Computed values

Compound	Symmetry	System	Functional	Remark	Result	lab value
lanthanum monoiodide	P6$_{3}$/mmc, no. 194	-	r²SCAN	-	basal-plane resistivity due to electron-phonon scattering at 300 K 27.41 μΩ·cm; c-axis electron-phonon resistivity at 300 K 140.3 μΩ·cm; electron-phonon coupling parameter 0.228; electronic MFP λ$_{e}$ (T = 300 K) 10.09 nm	-
SrAg$_{5}$	P6/mmm, no. 191	-	GGA-PBEsol	-	basal-plane resistivity due to electron-phonon scattering at 300 K 9.668 μΩ·cm; c-axis electron-phonon resistivity at 300 K 4.746 μΩ·cm; electron-phonon coupling parameter 0.241; electronic MFP λ$_{e}$ (T = 300 K) 16.56 nm	-
AlB2-type tantalum diboride	-	at 4 GPa	r²SCAN	-	basal-plane resistivity due to electron-phonon scattering at 300 K 10.47 μΩ·cm; c-axis electron-phonon resistivity at 300 K 10.42 μΩ·cm; electron-phonon coupling parameter 1.014; electronic MFP λ$_{e}$ (T = 300 K) 6.114 nm	TaB2 (P6/mmm) at ambient pressure: resistivity 14 μΩ cm (298 K, probably sintered sample)
Pt2Al3	P-3m1	-	GGA-PBEsol	-	basal-plane resistivity due to electron-phonon scattering at 300 K 5.267 μΩ·cm; c-axis electron-phonon resistivity at 300 K 9.378 μΩ·cm; electron-phonon coupling parameter 0.168; electronic MFP λ$_{e}$ (T = 300 K) 29.46 nm	-
nickeline (NiAs)	P63/mmc	+2% biaxial strain in the (0001) plane	GGA-PBEsol	-	basal-plane resistivity due to electron-phonon scattering at 300 K 17.52 μΩ·cm; c-axis electron-phonon resistivity at 300 K 20.75 μΩ·cm; electron-phonon coupling parameter 0.637; electronic MFP λ$_{e}$ (T = 300 K) 4.833 nm	unstrained NiAs (P63/mmc): resistivity 34 μΩ cm (powder, 300 K, four-lead)
WTiC$_{2}$	P-6m2, no. 187	-	r²SCAN	-	basal-plane resistivity due to electron-phonon scattering at 300 K 64.19 μΩ·cm; c-axis electron-phonon resistivity at 300 K 120.9 μΩ·cm; electron-phonon coupling parameter 0.915; electronic MFP λ$_{e}$ (T = 300 K) 1.908 nm	-
ZrNbCN	P3m1, no. 156	on the lattice of VNbCN	r²SCAN	-	basal-plane resistivity due to electron-phonon scattering at 300 K 15.48 μΩ·cm; c-axis electron-phonon resistivity at 300 K 9.334 μΩ·cm; electron-phonon coupling parameter 0.260; electronic MFP λ$_{e}$ (T = 300 K) 16.20 nm	-
Li	Im-3m	-3% biaxial strain in the (001) plane	r²SCAN	-	basal-plane resistivity due to electron-phonon scattering at 300 K 10.23 μΩ·cm; c-axis electron-phonon resistivity at 300 K 9.409 μΩ·cm; electron-phonon coupling parameter 0.441; electronic MFP λ$_{e}$ (T = 300 K) 12.38 nm	unstrained Li (Im-3m): resistivity 9.47 μΩ cm (298 K); unstrained Li (bcc, Im-3m): resistivity 8.55 μΩ cm (273 K); unstrained Li (phase not stated): electron–phonon coupling constant 0.45 (point-contact (transport-like) lambda, free-electron model, point-contact spectroscopy)
hexagonal vanadium diboride	-	at 5 GPa	GGA-PBEsol	-	basal-plane resistivity due to electron-phonon scattering at 300 K 7.825 μΩ·cm; c-axis electron-phonon resistivity at 300 K 5.856 μΩ·cm; electron-phonon coupling parameter 0.298; electronic MFP λ$_{e}$ (T = 300 K) 10.56 nm	VB2 (AlB2 type, P6/mmm) at ambient pressure: resistivity 16 μΩ cm (293 K); VB2 (P6/mmm) at ambient pressure: resistivity 41 μΩ cm (295 K)
fcc Ir	Fm-3m	-3% biaxial strain in the (001) plane	GGA-PBEsol	-	basal-plane resistivity due to electron-phonon scattering at 300 K 4.008 μΩ·cm; c-axis electron-phonon resistivity at 300 K 3.666 μΩ·cm; electron-phonon coupling parameter 0.387; electronic MFP λ$_{e}$ (T = 300 K) 9.945 nm	unstrained Ir (fcc, Fm-3m): resistivity 5.1 μΩ cm (293 K), electron–phonon coupling constant 0.35
AuAg$_{2}$Pd	P-6m2, no. 187	on the lattice of AuAg2In	GGA-PBEsol	-	basal-plane resistivity due to electron-phonon scattering at 300 K 5.505 μΩ·cm; c-axis electron-phonon resistivity at 300 K 5.646 μΩ·cm; electron-phonon coupling parameter 0.212; electronic MFP λ$_{e}$ (T = 300 K) 20.49 nm	-
alpha-calcium	-	+1% biaxial strain in the (111) plane	r²SCAN	-	basal-plane resistivity due to electron-phonon scattering at 300 K 5.772 μΩ·cm; electronic MFP λ$_{e}$ (T = 300 K) 25.43 nm	unstrained Ca (Fm-3m): resistivity 3.42 μΩ cm (298 K)
shandite-type Ni$_{3}$Sn$_{2}$S$_{2}$	R-3m, no. 166	at 7.5 GPa	GGA-PBEsol	-	basal-plane resistivity due to electron-phonon scattering at 300 K 24.95 μΩ·cm; c-axis electron-phonon resistivity at 300 K 54.07 μΩ·cm; electron-phonon coupling parameter 0.342; electronic MFP λ$_{e}$ (T = 300 K) 6.745 nm	Ni3Sn2S2 (R-3m) at ambient pressure: resistivity 40 μΩ cm (polycrystal, 98% dense, 300 K, Linseis LSR3-800)
Zr$_{2}$HfCN$_{2}$	I4/mmm, no. 139	on the lattice of Ti2HfCN2	GGA-PBEsol	-	basal-plane resistivity due to electron-phonon scattering at 300 K 8.048 μΩ·cm; c-axis electron-phonon resistivity at 300 K 7.451 μΩ·cm; electron-phonon coupling parameter 0.431; electronic MFP λ$_{e}$ (T = 300 K) 12.01 nm	-
MgCu$_{2}$	P6/mmm, no. 191	-	GGA-PBEsol	-	basal-plane resistivity due to electron-phonon scattering at 300 K 4.926 μΩ·cm; c-axis electron-phonon resistivity at 300 K 7.695 μΩ·cm; electron-phonon coupling parameter 0.378; electronic MFP λ$_{e}$ (T = 300 K) 13.93 nm	MgCu2 (Fd-3m): resistivity 5.24 μΩ cm (298 K, printed as conductivity), resistivity 5.24 μΩ cm (298 K)
Ti2InC	P63/mmc	+2% biaxial strain in the (0001) plane, other dimensions held	GGA-PBEsol	-	basal-plane resistivity due to electron-phonon scattering at 300 K 9.518 μΩ·cm; c-axis electron-phonon resistivity at 300 K 44.46 μΩ·cm; electron-phonon coupling parameter 0.135; electronic MFP λ$_{e}$ (T = 300 K) 17.71 nm	unstrained Ti2InC (P63/mmc): resistivity 20 μΩ cm (300 K)
TiTaW$_{2}$	P4mm, no. 99	-	r²SCAN	-	basal-plane resistivity due to electron-phonon scattering at 300 K 18.47 μΩ·cm; c-axis electron-phonon resistivity at 300 K 29.48 μΩ·cm; electron-phonon coupling parameter 0.822; electronic MFP λ$_{e}$ (T = 300 K) 3.522 nm	-
TiRhAl2	P3m1	-	r²SCAN	doubtful	basal-plane resistivity due to electron-phonon scattering at 300 K 93.61 μΩ·cm; c-axis electron-phonon resistivity at 300 K 209.2 μΩ·cm; electron-phonon coupling parameter 1.410; electronic MFP λ$_{e}$ (T = 300 K) 1.123 nm	-
elemental silver	Fm-3m, no. 225	-3% biaxial strain in the (001) plane	GGA-PBEsol	-	basal-plane resistivity due to electron-phonon scattering at 300 K 1.570 μΩ·cm; c-axis electron-phonon resistivity at 300 K 1.597 μΩ·cm; electron-phonon coupling parameter 0.119; electronic MFP λ$_{e}$ (T = 300 K) 54.25 nm	unstrained Ag (Fm-3m): resistivity 1.62 μΩ cm (bulk), resistivity 1.59 μΩ cm (bulk), electron–phonon coupling constant 0.13 (recommended thermodynamic lambda)
211 MAX phase Ti$_{2}$AlC	-	+3% biaxial strain in the (0001) plane, other dimensions held	GGA-PBEsol	-	basal-plane resistivity due to electron-phonon scattering at 300 K 9.951 μΩ·cm; c-axis electron-phonon resistivity at 300 K 40.60 μΩ·cm; electron-phonon coupling parameter 0.163; electronic MFP λ$_{e}$ (T = 300 K) 14.20 nm	unstrained Ti2AlC (P63/mmc): resistivity 22.6 μΩ cm (298 K, electrical conductivity), resistivity 23 μΩ cm (300 K)
iridium dioxide	P4$_{2}$/mnm, no. 136	-	r²SCAN	-	basal-plane resistivity due to electron-phonon scattering at 300 K 7.435 μΩ·cm; c-axis electron-phonon resistivity at 300 K 12.46 μΩ·cm; electron-phonon coupling parameter 0.168; electronic MFP λ$_{e}$ (T = 300 K) 15.40 nm	resistivity 28 μΩ cm (rutile, single crystal, in the basal plane, 300 K, resistivity), resistivity 49 μΩ cm (rutile, single crystal, along c, 300 K, resistivity)
Pt$_{2}$Ga$_{3}$	P-3m1, no. 164	-0.75% biaxial strain in the (0001) plane	GGA-PBEsol	-	basal-plane resistivity due to electron-phonon scattering at 300 K 12.48 μΩ·cm; c-axis electron-phonon resistivity at 300 K 28.01 μΩ·cm; electron-phonon coupling parameter 0.338; electronic MFP λ$_{e}$ (T = 300 K) 12.05 nm	-
Nb$_{2}$AlC MAX phase	-	-	GGA-PBEsol	-	basal-plane resistivity due to electron-phonon scattering at 300 K 12.00 μΩ·cm; c-axis electron-phonon resistivity at 300 K 56.28 μΩ·cm; electron-phonon coupling parameter 0.358; electronic MFP λ$_{e}$ (T = 300 K) 8.890 nm	resistivity 39 μΩ cm (295 K)
NbMo$_{2}$Al	P4/mmm, no. 123	-	r²SCAN	-	basal-plane resistivity due to electron-phonon scattering at 300 K 55.24 μΩ·cm; c-axis electron-phonon resistivity at 300 K 20.34 μΩ·cm; electron-phonon coupling parameter 0.661; electronic MFP λ$_{e}$ (T = 300 K) 3.520 nm	-